Calculated properties

## CuAu-ordered Ga0.5Al0.5As (P-4m2), uniaxial strain ∥ [100]: +1.5%
r²SCAN+D4 results
volume per atom: 22.8 Å3/atom

## Mo4SSe4Te3 (Pm)
r²SCAN results
harmonic mean of the directional hole effective masses: 1.088 mₑ

## α-Cs3Sb2Cl9 (P321), external pressure of 8 GPa
GGA-PBEsol results
harmonic mean of the directional hole effective masses: 0.719 mₑ

## CeAl4 (I4/mmm)
rev-vdW-DF2+U results
calculated bandgap: 0.00 eV

## Pb2ZrSnO6 (Pmm2)
HSE results
calculated smallest valence-to-conduction band gap at the same k-point: 3.946 eV

## ordered Sn0.25Ge0.25Si0.5O2 (Cmmm)
GGA-PBE results
volume per atom: 9.6 Å3/atom

## ordered Sn0.5Ge0.25Si0.25 (Pm), +1.2% shear, axes [010] and [100]
GGA-PBE results
mean NN distance: 2.549 Å
smallest first-neighbour distance of tin: 2.616 Å
maximum first-shell bond length around tin: 2.893 Å

## ordered CdSe0.5Te0.5 (R3m), biaxial ε_∥ = -1%, (0001) plane
r²SCAN+rVV10 results
frequency of the lowest Γ-point optical mode (negative values denote imaginary frequencies): 27.42 1/cm

## MoReTe4 (P-6m2), external pressure of 2 GPa
r²SCAN+rVV10 results
electronic density of states near the Fermi level (within about 0.2 eV): 0.317 states/eV per atom
spin polarization around the Fermi energy: 82.15 %
maximum site-projected spin moment: 1.036 μ_B

## Sr2CaTi2O7 (I4mm), +1.5% shear strain between [001] and [110]
GGA-PBE results
remark: doubtful: the cells may differ in a second way, such as a distortion that only some of them made, so their differences needn't come from the stated change
harmonic mean of the directional hole effective masses: 1.367 mₑ
E_strained − E_unstrained: -0.188 meV per atom
shear stress: 0.758 GPa

## ordered Mg0.5Zn0.5Sn0.5Ge0.5O3 (R3), external pressure of 2 GPa
GGA-PBEsol results
cell parameter a: 5.137 Å
c lattice constant: 13.81 Å
mass density: 5.951 g/cm³
mean NN distance: 1.948 Å
smallest first-neighbour distance of magnesium: 2.053 Å
maximum first-shell bond length around magnesium: 2.138 Å

## tetragonal SiS2, +1.5% equibiaxial strain in (001), other strain components zero
PBEsol0 results
calculated smallest valence-to-conduction band gap at the same k-point: 4.664 eV

## ordered Sn0.25Ge0.75O2 (C2/m), biaxial ε_∥ = -0.5%, (001) plane
GGA-PBE results
volume per atom: 10.4 Å3/atom

## Fe2CoPd2 (I4mm)
EAM (force field) results
K_0: 180 GPa

## gamma-TaNO, uniaxial strain ∥ [100]: +1.6%
GGA-PBEsol results
cell parameter a: 13.26 Å
b lattice parameter: 3.842 Å
c lattice constant: 6.691 Å
mass density: 8.642 g/cm³
mean NN distance: 1.948 Å
smallest first-neighbour distance of oxygen: 1.912 Å
experiment: TaNO (C2/m): a = 12.931, b = 3.874, c = 6.698 Å (powder X-ray diffraction, on the paper's own axes)

## ordered GaTe0.5Se0.25S0.25, atomically thin sheet
PBE0@PBE results
calculated smallest valence-to-conduction band gap at the same k-point: 2.426 eV